A slab model of the (110) surface of YPtPdIn (ca. 12 Å thick) was studied in HISS, where its computed energy band gap equals 0.00 eV.
Within HISS+SOC, a (110)-oriented surface of CaLaS2 (space group No. 123) (slab thickness = 8.6 Å) is found to have a computed energy band gap of 0.00 eV.
AGSe (AgGaSe2) (space group No. 12) was studied in hybrid DFT (HSE06), where its computed energy band gap equals 0.00 eV. Experiment gives AgGaSe2 (I-42d) a band gap of 1.76 eV (single crystal, 295 K, optical absorption edge).
The (10-10) surface of CaCu2Al (space group R-3m) (12.1 Å film) was studied in hybrid DFT (HSE06), where its computed energy band gap equals 0.00 eV.